First-principles data

- MgSb$_2$O$_6$ (magnesium antimonate) in P-31m, trigonal: HSE06 theoretical minimum vertical gap between the valence and conduction bands 4.31 eV; vs expt.: MgSb2O6 (P42/mnm): optical gap 4.3 eV (powder, optical)
- CsMgBi in P4/nmm, tetragonal: HSE06 theoretical minimum vertical gap between the valence and conduction bands 1.10 eV
- Y2Cu2O5 in Pna21: HSE06 theoretical minimum vertical gap between the valence and conduction bands 3.63 eV, mass density 5.43 g/cm3, decomposition energy (negative if stable) 3 meV per atom
- Y$_3$NbO$_7$ in C222$_1$, orthorhombic: HSE06 theoretical minimum vertical gap between the valence and conduction bands 4.67 eV
- HfSnS$_3$ in P2$_1$/m, monoclinic: HSE06+D3 theoretical minimum vertical gap between the valence and conduction bands 1.27 eV, theoretical SOC-corrected band gap 1.23 eV, mass density 5.66 g/cm3, decomposition energy (negative if stable) 48 meV per atom; vs expt.: HfSnS3 (orthorhombic, Pnma): density 5.578 g/cm³ (calculated from X-ray cell)
- Sc4Se5S in C2/m: HSE06 theoretical minimum vertical gap between the valence and conduction bands 0.59 eV, theoretical SOC-corrected band gap 0.40 eV, mass density 4.24 g/cm3, decomposition energy (negative if stable) 97 meV per atom
- SnTe3O8 in Ia-3: HSE06 theoretical minimum vertical gap between the valence and conduction bands 4.65 eV, mass density 5.75 g/cm3, decomposition energy (negative if stable) -4 meV per atom; vs expt.: density 6.02 g/cm³ (cubic, experimental density)
- InS in P63/mmc: HSE06 theoretical minimum vertical gap between the valence and conduction bands 1.69 eV; vs expt.: InS (orthorhombic, Pnnm): smallest direct gap 2.58 eV (single crystal, 10 K, optical absorption)